DFT results

compound, space group, case, theory, remark, top optical phonon [cm⁻¹], measured
AlBN2, Cm, +1% biaxial strain in the (001) plane, DFT-PBE, without LO-TO splitting, 1110, -
YAl2, Fd-3m, on the lattice of LuAl2, DFT-r2SCAN, without LO-TO splitting, 431, -
tetragonal barium titanate, P4mm, "+1.5% (001) biaxial strain, out-of-plane dimension fixed", DFT-PBE, without LO-TO splitting, 577, "unstrained BaTiO3 (P4mm): highest zone-centre phonon 515 cm⁻¹ (single crystal, Raman)"
tungsten disulfide, P6₃/mmc, -, r2SCAN+D3(BJ), without LO-TO splitting, 444, "highest zone-centre phonon 438.3 cm⁻¹ (powder, 300 K, infrared reflectance)"
ordered CdSe₀.₅Te₀.₅, P4̄m2, "(001) biaxial strain, ε = +2%", PET-MAD-S 1.6 (machine-learned potential), without LO-TO splitting, 158, -
fluorite-type Al2Cu, Fm-3m, -, DFT-PBEsol, without LO-TO splitting, 287, -
Hg₂ZnS₂Se, P3m1, -, Stillinger-Weber (force field), without LO-TO splitting, 420, -
ordered Ba₀.₅Sr₀.₅RuO₃, Imm2, -, MACE-MPA-0 (machine-learned potential), without LO-TO splitting, 568, -